Computed values

rhombohedral BiCsF6K2 (R3, no. 146) by HSE (remark: without LO-TO splitting) => highest optical phonon frequency at Γ 423 cm-1
orthorhombic C2CrNb (Pmm2, no. 25) by r²SCAN (remark: without LO-TO splitting) => highest optical phonon frequency at Γ 605 cm-1
rhombohedral Hg2SSe4Zn3 (R3m, no. 160), +3.6% biaxial strain in (11-20), no Poisson relaxation by r²SCAN (remark: without LO-TO splitting) => highest optical phonon frequency at Γ 277 cm-1
monoclinic HfIn4O8 (C2/m, no. 12) by r²SCAN (remark: without LO-TO splitting) => highest optical phonon frequency at Γ 739 cm-1
tetragonal AuFe2Ni3 (P4/mmm, no. 123), at the lattice parameters of Fe2Ni3Cu by EAM (force field) (remark: without LO-TO splitting) => highest optical phonon frequency at Γ 329 cm-1
rhombohedral Bi4SSe2 (R-3m, no. 166) by DFT-LDA (remark: without LO-TO splitting) => highest optical phonon frequency at Γ 212 cm-1
tetragonal GeRu4Si (P4/mmm, no. 123) by HSE (remark: without LO-TO splitting) => highest optical phonon frequency at Γ 395 cm-1
wurtzite ZnO (P63mc), -1% uniaxial strain along [11-20] by r²SCAN (remark: without LO-TO splitting) => highest optical phonon frequency at Γ 547 cm-1 [experiment: ZnO (P63mc): highest zone-centre phonon = 552 cm⁻¹ (the silent B1 mode, at 10 K, by inelastic neutron scattering, on a single crystal)]
orthorhombic Pb4S3Se (Pmmn, no. 59) by PET-OMat-S (machine-learned potential) (remark: without LO-TO splitting) => highest optical phonon frequency at Γ 218 cm-1
Ga3AlNAs3 (Pm), -0.5% biaxial strain in the (001) plane by MACE-MPA-0+D3(BJ) (machine-learned potential) (remark: without LO-TO splitting) => highest optical phonon frequency at Γ 448 cm-1
wurtzite CdTe (P63mc), +1% uniaxial strain along [0001] by HSE (remark: without LO-TO splitting) => highest optical phonon frequency at Γ 138 cm-1 [experiment: unstrained CdTe (F-43m): highest zone-centre phonon = 141 cm⁻¹ (Raman scattering)]
B20 NiSi by r²SCAN (remark: without LO-TO splitting) => highest optical phonon frequency at Γ 388 cm-1 [experiment: NiSi (Pnma): highest zone-centre phonon = 398 cm⁻¹ (film, Raman scattering at room temperature)]